DFT results

Compound	Space group	Case	Theory	Calculated band gap E_g [eV]	experiment
MgZnO2	Cm	-	GGA-PBE	1.9	MgZnO2 (alloy, P63mc): band gap = 4.5 eV (film)
ordered ZrSi0.5Ge0.5	Pmn21	(001) biaxial strain, ε = -2%	DFT-LDA	0.0	-
SrLaGaO4 (strontium lanthanum gallate)	I4mm	(100) biaxial strain, ε = -0.5%	HSE06@PBE	5.2	-
ordered In0.5Al0.5Sb	R3m	P = 1 GPa	HSE06@PBE	0.9	-